First-principles data

DFT-PBEsol run on CCrFeN (P3m1), -2.4% equibiaxial strain in (0001), other strain components zero finished: calculated band gap = 0.00 eV
DFT-PBEsol run on intermetallic OsCo (Pm-3m) (remark: doubtful: the cell is unstable against strain in DFT) finished: elastic constant C11 = 218.4 GPa, elastic constant C12 = 391.7 GPa, elastic constant C44 = 230.4 GPa
MACE-MPA-0 (machine-learned potential) run on gallium niobium oxide GaNbO4 (I-4m2) finished: volume = 12.7 Å³ per atom [experiment: GaNbO4 (C2): volume = 12.59 Å³/atom (diffraction)]
DFT-PBE run on intermetallic ErZn5 (P6/mmm), -0.5% strain applied along the [0001] axis (remark: doubtful: the cells may be in different spin or electronic states, so their differences needn't come from the stated change) finished: net moment = 0.41 μB per atom